Computed values

1. Br$_3$Cs$_5$FH (space group Cm): r²SCAN formation enthalpy -1.86 eV per atom
2. coesite (SiO2) (space group C2/c), +0.5% biaxial strain in the (010) plane: GGA-PBEsol atomic volume 11.7 Å³ per atom; vs lab value: unstrained SiO2 (C2/c): volume 11.39 Å³/atom (diffraction)
3. AuPd$_3$Sn$_2$ (space group P$\bar{3}$m1): HSE average DOS within approximately ±0.2 eV of the Fermi level 0.256 states/eV per atom
4. Hf$_2$S$_5$SeSn (space group P3m1): r2SCAN+D3(BJ) frequency of the lowest Γ-point optical mode (negative values denote imaginary frequencies) 18.81 cm-1
5. CoCuAl2 (space group Imm2): MACE-MPA-0 (machine-learned potential) (remark: doubtful: it relaxed to a cell whose proportions differ from the given one's by over 8%) formation enthalpy -0.33 eV per atom
6. HgPtTi (space group P4/nmm): MACE-MPA-0 (machine-learned potential) formation enthalpy -0.47 eV per atom
7. AgRhTi$_4$ (space group P4/mmm): r2SCAN+SOC average DOS within approximately ±0.2 eV of the Fermi level 0.550 states/eV per atom
8. 1T-HfSe$_2$ (space group P$\bar{3}$m1), +5.4% shear strain between [1-100] and [11-20]: HSEsol calculated energy band gap 0.80 eV; vs lab value: unstrained HfSe2 (P-3m1): band gap 1.13 eV